Simulation summary

## wurtzite ZnTe (space group P63mc)
PBE results
C33: 86.99 GPa
C44: 18.30 GPa
VRH Poisson's ratio: 0.282
polycrystalline longitudinal sound velocity: 3.647 km s⁻¹
speed of sound (shear waves, polycrystal): 2.011 km s⁻¹
Debye temperature from elastic wave velocities: 215.8 K
expt.: ZnTe (F-43m): Poisson's ratio 0.31, longitudinal speed of sound 3.8 km/s (298 K); ZnTe (cubic, F-43m): Debye temperature 225 K (single crystal)

## Al4 S1 Se3 (space group P3m1, No. 156), on the lattice of Ga4Se3S
PBE+D3(BJ) results
C33: 44.25 GPa
C44: 12.74 GPa

## Nb1 O6 Sr2 Ti1 (space group P4/mmm, No. 123)
PBE results
C33: 327.7 GPa
C44: 85.11 GPa

## Ge4 Pb1 Sn1 (space group P3m1, No. 156)
PBE results
C33: 84.48 GPa
C44: 23.43 GPa
VRH Poisson's ratio: 0.257
polycrystalline longitudinal sound velocity: 3.672 km s⁻¹
speed of sound (shear waves, polycrystal): 2.100 km s⁻¹
Debye temperature from elastic wave velocities: 224.1 K

## Nb3 S4 (space group P6_3/m, No. 176)
PBEsol results
C33: 180.3 GPa
C44: 72.93 GPa
VRH Poisson's ratio: 0.274
polycrystalline longitudinal sound velocity: 5.866 km s⁻¹
speed of sound (shear waves, polycrystal): 3.275 km s⁻¹
Debye temperature from elastic wave velocities: 408.1 K

## Ag1 Br3 K2 (space group P-3m1, No. 164)
PBEsol results
C33: 32.48 GPa
C44: 12.75 GPa
VRH Poisson's ratio: 0.381
polycrystalline longitudinal sound velocity: 2.865 km s⁻¹
speed of sound (shear waves, polycrystal): 1.258 km s⁻¹
Debye temperature from elastic wave velocities: 136.0 K

## Pb1 S2 Zn1 (space group R-3m, No. 166)
LDA results
C33: 26.48 GPa
C44: 8.23 GPa

## wurtzite CdS
r²SCAN results
C33: 92.51 GPa
C44: 14.73 GPa
VRH Poisson's ratio: 0.372
polycrystalline longitudinal sound velocity: 4.189 km s⁻¹
speed of sound (shear waves, polycrystal): 1.890 km s⁻¹
Debye temperature from elastic wave velocities: 215.9 K
expt.: C33 94.4 GPa (greenockite, single crystal, 298 K), C44 14.9 GPa, Poisson's ratio 0.38 (hexagonal, 293 K, polycrystal average from single-crystal data), longitudinal speed of sound 4.5 km/s (single crystal, 300 K, piezoelectrically active mode), transverse speed of sound 1.8 km/s (300 K), Debye temperature 215 K (from elastic constants, low-temperature limit, T = 0)

## Br2 Ni1 (space group R-3m, No. 166)
LDA results
C33: 36.02 GPa
C44: 6.60 GPa
VRH Poisson's ratio: 0.296

## CdI2-type HfSe2
rev-vdW-DF2 results
C33: 38.79 GPa
C44: 11.54 GPa
VRH Poisson's ratio: 0.216

## tetragonal perovskite PbTiO3
PBE+U results
C33: 38.42 GPa
C44: 36.78 GPa
VRH Poisson's ratio: 0.240
polycrystalline longitudinal sound velocity: 3.931 km s⁻¹
speed of sound (shear waves, polycrystal): 2.300 km s⁻¹
Debye temperature from elastic wave velocities: 314.5 K
expt.: C33 105 GPa (single crystal, Brillouin scattering), C44 65.1 GPa (Brillouin scattering), Poisson's ratio 0.2 (perovskite, ceramic, approximate), Debye temperature 337 K (polycrystal, calorimetric, specific heat)

## SrGaGeH (space group P3m1)
r²SCAN results
C33: 71.57 GPa
C44: 40.56 GPa
VRH Poisson's ratio: 0.182
polycrystalline longitudinal sound velocity: 4.724 km s⁻¹
speed of sound (shear waves, polycrystal): 2.945 km s⁻¹
Debye temperature from elastic wave velocities: 360.2 K